Simulation summary

| compound | space group | case | theory | result | measured |
|---|---|---|---|---|---|
| Sc$_2$Ta$_3$Ge$_4$ | #62 | - | r2SCAN, harmonic | r2SCAN-calculated lowest optical vibrational frequency at Γ (minus sign for imaginary modes) 59 cm-1; largest vibrational wavenumber at the Brillouin-zone centre (r2SCAN, LO shift omitted) 288 cm-1; r2SCAN minimum phonon frequency ω$_{min}$ over cell-doubling modes (< 0 if imaginary) 35 cm-1; frequency of the most unstable phonon mode from r2SCAN (negative, or 0 if all modes are stable) 0 cm-1; highest frequency in the r²SCAN phonon dispersion 288 cm-1; mean phonon wavenumber at the r²SCAN level 181 cm-1 | - |
| Zr$_5$NiSb$_3$ | #193 | - | r2SCAN, harmonic | r2SCAN-calculated lowest optical vibrational frequency at Γ (minus sign for imaginary modes) 79 cm-1; largest vibrational wavenumber at the Brillouin-zone centre (r2SCAN, LO shift omitted) 269 cm-1; r2SCAN minimum phonon frequency ω$_{min}$ over cell-doubling modes (< 0 if imaginary) 55 cm-1; frequency of the most unstable phonon mode from r2SCAN (negative, or 0 if all modes are stable) 0 cm-1; highest frequency in the r²SCAN phonon dispersion 269 cm-1; mean phonon wavenumber at the r²SCAN level 149 cm-1 | - |
| Mo5Ge3 | I4/mcm | - | r2SCAN, harmonic | r2SCAN-calculated lowest optical vibrational frequency at Γ (minus sign for imaginary modes) 106 cm-1; largest vibrational wavenumber at the Brillouin-zone centre (r2SCAN, LO shift omitted) 326 cm-1; r2SCAN minimum phonon frequency ω$_{min}$ over cell-doubling modes (< 0 if imaginary) 64 cm-1; frequency of the most unstable phonon mode from r2SCAN (negative, or 0 if all modes are stable) 0 cm-1; highest frequency in the r²SCAN phonon dispersion 326 cm-1; mean phonon wavenumber at the r²SCAN level 185 cm-1 | - |
| Ba2(O2)F2 | C2/m | - | r2SCAN, harmonic | r2SCAN-calculated lowest optical vibrational frequency at Γ (minus sign for imaginary modes) 73 cm-1; largest vibrational wavenumber at the Brillouin-zone centre (r2SCAN, LO shift omitted) 914 cm-1; r2SCAN minimum phonon frequency ω$_{min}$ over cell-doubling modes (< 0 if imaginary) 47 cm-1; frequency of the most unstable phonon mode from r2SCAN (negative, or 0 if all modes are stable) 0 cm-1; highest frequency in the r²SCAN phonon dispersion 917 cm-1; mean phonon wavenumber at the r²SCAN level 220 cm-1 | - |
| DyAgO$_2$ | #166 | - | r2SCAN, harmonic | r2SCAN-calculated lowest optical vibrational frequency at Γ (minus sign for imaginary modes) 79 cm-1; largest vibrational wavenumber at the Brillouin-zone centre (r2SCAN, LO shift omitted) 614 cm-1; r2SCAN minimum phonon frequency ω$_{min}$ over cell-doubling modes (< 0 if imaginary) 22 cm-1; frequency of the most unstable phonon mode from r2SCAN (negative, or 0 if all modes are stable) 0 cm-1; highest frequency in the r²SCAN phonon dispersion 654 cm-1; mean phonon wavenumber at the r²SCAN level 269 cm-1 | - |
| Zr$_2$Sb | #139 | - | r2SCAN, harmonic | r2SCAN-calculated lowest optical vibrational frequency at Γ (minus sign for imaginary modes) 77 cm-1; largest vibrational wavenumber at the Brillouin-zone centre (r2SCAN, LO shift omitted) 263 cm-1; r2SCAN minimum phonon frequency ω$_{min}$ over cell-doubling modes (< 0 if imaginary) 23 cm-1; frequency of the most unstable phonon mode from r2SCAN (negative, or 0 if all modes are stable) 0 cm-1; highest frequency in the r²SCAN phonon dispersion 263 cm-1; mean phonon wavenumber at the r²SCAN level 149 cm-1 | - |
| Li$_4$UO$_5$ | #87 | - | r2SCAN, harmonic | r2SCAN-calculated lowest optical vibrational frequency at Γ (minus sign for imaginary modes) 181 cm-1; largest vibrational wavenumber at the Brillouin-zone centre (r2SCAN, LO shift omitted) 717 cm-1; r2SCAN minimum phonon frequency ω$_{min}$ over cell-doubling modes (< 0 if imaginary) 78 cm-1; frequency of the most unstable phonon mode from r2SCAN (negative, or 0 if all modes are stable) 0 cm-1; highest frequency in the r²SCAN phonon dispersion 768 cm-1; mean phonon wavenumber at the r²SCAN level 336 cm-1 | - |
| Ag$_2$HgGeTe$_2$Se$_2$ | #5 | - | r2SCAN+rVV10, harmonic | r2SCAN-calculated lowest optical vibrational frequency at Γ (minus sign for imaginary modes) 18 cm-1; largest vibrational wavenumber at the Brillouin-zone centre (r2SCAN, LO shift omitted) 266 cm-1; r2SCAN minimum phonon frequency ω$_{min}$ over cell-doubling modes (< 0 if imaginary) 10 cm-1; frequency of the most unstable phonon mode from r2SCAN (negative, or 0 if all modes are stable) 0 cm-1; highest frequency in the r²SCAN phonon dispersion 271 cm-1; mean phonon wavenumber at the r²SCAN level 112 cm-1 | - |
| AgBiCl$_4$ | #13 | - | r2SCAN, harmonic | r2SCAN-calculated lowest optical vibrational frequency at Γ (minus sign for imaginary modes) 37 cm-1; largest vibrational wavenumber at the Brillouin-zone centre (r2SCAN, LO shift omitted) 270 cm-1; r2SCAN minimum phonon frequency ω$_{min}$ over cell-doubling modes (< 0 if imaginary) 22 cm-1; frequency of the most unstable phonon mode from r2SCAN (negative, or 0 if all modes are stable) 0 cm-1; highest frequency in the r²SCAN phonon dispersion 276 cm-1; mean phonon wavenumber at the r²SCAN level 114 cm-1 | - |
| AlGe | #2 | - | r2SCAN, harmonic | r2SCAN-calculated lowest optical vibrational frequency at Γ (minus sign for imaginary modes) 65 cm-1; largest vibrational wavenumber at the Brillouin-zone centre (r2SCAN, LO shift omitted) 382 cm-1; r2SCAN minimum phonon frequency ω$_{min}$ over cell-doubling modes (< 0 if imaginary) 40 cm-1; frequency of the most unstable phonon mode from r2SCAN (negative, or 0 if all modes are stable) 0 cm-1; highest frequency in the r²SCAN phonon dispersion 382 cm-1; mean phonon wavenumber at the r²SCAN level 203 cm-1 | - |
| AgZn2BO4 | Pmn21 | - | r2SCAN, harmonic | r2SCAN-calculated lowest optical vibrational frequency at Γ (minus sign for imaginary modes) 67 cm-1; largest vibrational wavenumber at the Brillouin-zone centre (r2SCAN, LO shift omitted) 942 cm-1; r2SCAN minimum phonon frequency ω$_{min}$ over cell-doubling modes (< 0 if imaginary) 56 cm-1; frequency of the most unstable phonon mode from r2SCAN (negative, or 0 if all modes are stable) 0 cm-1; highest frequency in the r²SCAN phonon dispersion 989 cm-1; mean phonon wavenumber at the r²SCAN level 404 cm-1 | - |
| cesium magnesium iodide | #194 | - | r2SCAN+rVV10, harmonic | r2SCAN-calculated lowest optical vibrational frequency at Γ (minus sign for imaginary modes) 22 cm-1; largest vibrational wavenumber at the Brillouin-zone centre (r2SCAN, LO shift omitted) 276 cm-1; r2SCAN minimum phonon frequency ω$_{min}$ over cell-doubling modes (< 0 if imaginary) 6 cm-1; frequency of the most unstable phonon mode from r2SCAN (negative, or 0 if all modes are stable) 0 cm-1; highest frequency in the r²SCAN phonon dispersion 276 cm-1; mean phonon wavenumber at the r²SCAN level 89 cm-1 | - |
| BaSrZnWO$_6$ | #216 | - | r2SCAN, harmonic | r2SCAN-calculated lowest optical vibrational frequency at Γ (minus sign for imaginary modes) -67 cm-1; largest vibrational wavenumber at the Brillouin-zone centre (r2SCAN, LO shift omitted) 840 cm-1; r2SCAN minimum phonon frequency ω$_{min}$ over cell-doubling modes (< 0 if imaginary) 37 cm-1; frequency of the most unstable phonon mode from r2SCAN (negative, or 0 if all modes are stable) -67 cm-1; highest frequency in the r²SCAN phonon dispersion 840 cm-1 | - |
| tricalcium aluminate | #139 | element: O | r2SCAN, harmonic | r2SCAN-calculated lowest optical vibrational frequency at Γ (minus sign for imaginary modes) 130 cm-1; largest vibrational wavenumber at the Brillouin-zone centre (r2SCAN, LO shift omitted) 780 cm-1; r2SCAN minimum phonon frequency ω$_{min}$ over cell-doubling modes (< 0 if imaginary) 79 cm-1; frequency of the most unstable phonon mode from r2SCAN (negative, or 0 if all modes are stable) 0 cm-1; highest frequency in the r²SCAN phonon dispersion 826 cm-1; mean phonon wavenumber at the r²SCAN level 377 cm-1 | - |
| HoTaN$_2$ | #194 | - | r2SCAN, harmonic | r2SCAN-calculated lowest optical vibrational frequency at Γ (minus sign for imaginary modes) 88 cm-1; largest vibrational wavenumber at the Brillouin-zone centre (r2SCAN, LO shift omitted) 673 cm-1; r2SCAN minimum phonon frequency ω$_{min}$ over cell-doubling modes (< 0 if imaginary) 54 cm-1; frequency of the most unstable phonon mode from r2SCAN (negative, or 0 if all modes are stable) 0 cm-1; highest frequency in the r²SCAN phonon dispersion 674 cm-1; mean phonon wavenumber at the r²SCAN level 355 cm-1 | - |
| tetragonal BaO2 | I4/mmm | - | r2SCAN, harmonic | r2SCAN-calculated lowest optical vibrational frequency at Γ (minus sign for imaginary modes) 169 cm-1; largest vibrational wavenumber at the Brillouin-zone centre (r2SCAN, LO shift omitted) 908 cm-1; r2SCAN minimum phonon frequency ω$_{min}$ over cell-doubling modes (< 0 if imaginary) 64 cm-1; frequency of the most unstable phonon mode from r2SCAN (negative, or 0 if all modes are stable) 0 cm-1; highest frequency in the r²SCAN phonon dispersion 912 cm-1; mean phonon wavenumber at the r²SCAN level 251 cm-1 | highest zone-centre phonon 843 cm⁻¹ (powder, Raman) |